Calculations on hexagonal molybdenum phosphide with LDA yield a volume per atom of 13.9 Å^3/atom. Experimentally, it has a volume of 14.35 Å³/atom (diffraction).

Calculations on W3TiC4 in Amm2 with PBEsol yield a volume per atom of 10.3 Å^3/atom.

Calculations on AuPtRuV in Pmmm (+1.5% biaxial strain parallel to (100)) with PBEsol yield a volume per atom of 14.7 Å^3/atom.

Calculations on aluminum arsenate in F-43m with PBE0-1/3 yield a volume per atom of 19.7 Å^3/atom. When AlAsO4 (P3121) is measured, the volume is 13.66 Å³/atom (diffraction).

With PBEsol, we obtain for NaIrF6 in R-3 (-1.5% uniaxial strain along [1-100]) (remark: doubtful: two programs disagree under PBEsol) a volume per atom of 16.1 Å^3/atom.

Calculations on CsInTe2 in C2 with PET-OMAD-S (machine-learned potential) yield a volume per atom of 49.0 Å^3/atom. As measured, CsInTe2 (C2/c) has a volume of 42.56 Å³/atom (293 K, diffraction).

Calculations on HfMg2S3O in Cm with TM yield a volume per atom of 20.1 Å^3/atom.

With BLYP, we obtain for TlIrZrMg in F-43m a volume per atom of 19.6 Å^3/atom.

With PET-MAD-S 1.6+D3(BJ) (machine-learned potential), we obtain for sodium disulfide in R3m a volume per atom of 21.6 Å^3/atom. When NaS (R-3m) is measured, the volume is 26.23 Å³/atom (diffraction).

With r2SCAN+SOC, we obtain for Ti4MoWAl6 in C2/m (+0.8% uniaxial strain along [010]) a volume per atom of 15.7 Å^3/atom.

With optB86b-vdW, we obtain for 2H-barium nickelate (-0.75% biaxial strain parallel to (10-10)) a volume per atom of 13.0 Å^3/atom. As measured, unstrained BaNiO3 (P63/mmc) has a volume of 13.20 Å³/atom (diffraction).

With HISS, we obtain for SnTl2ZnP4 in I-42m a volume per atom of 24.4 Å^3/atom.

With MACE-MPA-0 (machine-learned potential), we obtain for NaPtO6I in P312 a volume per atom of 13.9 Å^3/atom.

Calculations on gamma′-Ni3Ti with HSE06 yield a volume per atom of 11.3 Å^3/atom. When Ni3Ti (P63/mmc) is measured, the volume is 11.67 Å³/atom (diffraction).

With PET-OMAD-S (machine-learned potential), we obtain for Cs2Ca2AsSb in P4mm a volume per atom of 38.6 Å^3/atom.

With MACE-MPA-0 (machine-learned potential), we obtain for Ti2LaKO6 in C2/m (+1% [010] uniaxial strain) a volume per atom of 17.3 Å^3/atom.

Calculations on W3MoS3Se5 in P3m1 (at 1.5 GPa) with r2SCAN+rVV10 yield a volume per atom of 19.1 Å^3/atom.

Calculations on GaCuSr2 in R3m with r2SCAN+SOC yield a volume per atom of 33.5 Å^3/atom.

Calculations on Pt3Ti2 in C2/m with r2SCAN+rVV10 yield a volume per atom of 15.2 Å^3/atom.

With rev-vdW-DF2, we obtain for In2Pt3Sr in P6/mmm a volume per atom of 21.3 Å^3/atom.

Calculations on MoGeSi in P-62m with PBEsol yield a volume per atom of 14.9 Å^3/atom.

Calculations on Ag4Se3 in I41/amd with HSE06 yield a volume per atom of 28.5 Å^3/atom.

Calculations on In2C3N6 in C2/m (+3% [100] uniaxial strain) with PBEsol yield a volume per atom of 11.6 Å^3/atom.

With PET-OMat-S (machine-learned potential), we obtain for Al4ZnAs4S in R3m a volume per atom of 23.0 Å^3/atom.

With PBEsol, we obtain for PdKCsH2 in I4mm a volume per atom of 23.4 Å^3/atom.

With HSE06, we obtain for scandium(III) sulfide in C2/m a volume per atom of 21.3 Å^3/atom.

Calculations on InTlCaBr4 in Cm with r2SCAN+rVV10 yield a volume per atom of 33.0 Å^3/atom.

With EAM (force field), we obtain for Cu4PtTi in F-43m a volume per atom of 12.8 Å^3/atom.

With HSE06, we obtain for InAg2Ca in Fm-3m (at 4.5 gigapascals) a volume per atom of 20.5 Å^3/atom.

Calculations on SnIn in P4/mmm with r2SCAN yield a volume per atom of 26.9 Å^3/atom.

With BLYP, we obtain for CdHgBeSe3 in Imm2 a volume per atom of 26.9 Å^3/atom.

Calculations on D019 YMg3 in P63/mmc with PET-OMAD-S (machine-learned potential) yield a volume per atom of 24.3 Å^3/atom.